First-principles data

| crystal | symmetry | theory | result | lab value |
|---|---|---|---|---|
| RbSbS$_{2}$ | R$\bar{3}$m | DFT (r2SCAN) | heat of formation -0.76 eV per atom | - |
| CaZnF$_{4}$ | I4$_{1}$/a | r2SCAN0 | calculated direct band gap 9.03 eV; D$_{calc}$ 4.02 g/cc; E$_{compound}$ − E$_{competing}$ phases 15 meV per atom | - |
| Ag$_{3}$NiCl$_{8}$ | R$\bar{3}$ | r2SCAN+U | calculated direct band gap 0.50 eV | - |
| alpha-titanium(II) oxide | - | a test of r2SCAN+U's magnetic order (no splitting calculated) | HSE06 mean altermagnetic band splitting 0.000 eV | - |
| silicon diphosphide (SiP$_{2}$) | Pnma | r2SCAN+rVV10 | cell volume per atom 16.4 Å³/atom | SiP2 (Pa-3): volume 15.28 Å³/atom (diffraction) |
| Zn2Mn3O5 | Cm | PET-OMat, Reuss's bound at 300 K, on a structure that the potential relaxed and DFT didn't | Reuss-averaged bulk modulus B$_{R}$ at room temperature (ML potential) 108.4 GPa | - |
| SrAgP | I4$_{1}$md | DFT (r2SCAN) | total magnetic moment per atom 0.00 μB per atom | - |
| ScNiSi$_{2}$ | Immm | DFT (r2SCAN) | modulus of rigidity (G) 78.4 GPa; tensile modulus 197 GPa | - |
| NaCaP | F-43m | r2SCAN+rVV10 | cell volume per atom 25.5 Å³/atom | - |
| Hg$_{2}$Cd$_{3}$S$_{4}$Cl$_{2}$ | Cm | r2SCAN+rVV10 | total magnetic moment per atom 0.00 μB per atom | - |
| ferrous molybdate | I4<sub>1</sub>/a | DFT (r2SCAN) | cell volume per atom 10.9 Å³/atom | - |
| Na$_{2}$Tl$_{4}$(CO$_{3}$)$_{3}$ | Cm | DFT (r2SCAN) | heat of formation -1.41 eV per atom | - |
| Eu2YbAs2 | R-3 | DFT (r2SCAN) | cell volume per atom 28.0 Å³/atom | - |
| NaMnBi | P4/nmm | DFT (r2SCAN) | maximum local magnetic moment 4.27 Bohr magnetons; saturation magnetization 0.00 T; FM stabilisation energy against the most favourable competing order -282 meV per magnetic atom | ordered moment 4.5 μB (powder, for Mn, 16 K, neutron diffraction) |
| TaRe2Al | Fm-3m | DFT (r2SCAN) | heat of formation -0.29 eV per atom | - |
| HgBO2 | P-1 | hybrid DFT (HSE06) | calculated bandgap energy 3.25 eV | - |